DFT results

When Mg2AgCd (space group Fm-3m) is calculated with LDA, the ΔE_f is -0.20 eV/atom.
When TaRuIrCo (space group Pmmm) is calculated with MACE-MPA-0 (machine-learned potential), the minimum optical phonon frequency ω_min at the Γ point (imaginary modes negative) is 97.52 cm-1.
We ran LDA on AlGaN2 (space group P3m1) (uniaxial [1-100] strain of -1.5%) and found that its volume is 10.6 Å^3/atom.
When aluminium tantalate (AlTaO4) (space group I41md) (+3% (001) biaxial strain, out-of-plane dimension fixed) is calculated with PET-OMat-S (machine-learned potential), the strain energy is 24.54 meV/atom and the direction-averaged in-plane stress σ_ip (positive for tension) is 11.39 GPa.
When ScPbPBr2 (space group P-6m2) is calculated with LDA, the ΔE_f is -0.72 eV/atom.
When Hg3SeTe2 (space group P-3m1) is calculated with PET-MAD-S 1.6 (machine-learned potential), the ΔE_f is -0.07 eV/atom.
When V4Ru11Ge5 (space group R-3m) is calculated with PBE, the total magnetic moment per atom is 0.08 μ_B/atom.
We ran PBE on Zr6Au2Cu (space group C2/m) and found that its ΔE_f is -0.33 eV/atom.
We ran PET-OMat-S (machine-learned potential) on MnPdNiGe (space group F-43m) and found that its stiffness matrix element C11 is 121.8 GPa, its stiffness matrix element C12 is 140.8 GPa and its stiffness matrix element C44 is 47.34 GPa.
In the lab, Na3As (P63/mmc) shows a volume of 25.17 Å³/atom (diffraction). We ran PBEsol on Na3As (space group P63/mmc) and found that its volume is 24.6 Å^3/atom.
When Si3N4 (P63/m) is measured, the volume is 10.40 Å³/atom (295 K, diffraction). When β-silicon nitride (initial structure: P63/m) is calculated with vdW-DF, the volume is 10.9 Å^3/atom.
When a sheet of vanadium disulfide (VS2) (uniaxial strain of +3% in the sheet plane, transverse to the shortest primitive vector) is calculated with MS2, the total magnetic moment per atom is 0.32 μ_B/atom.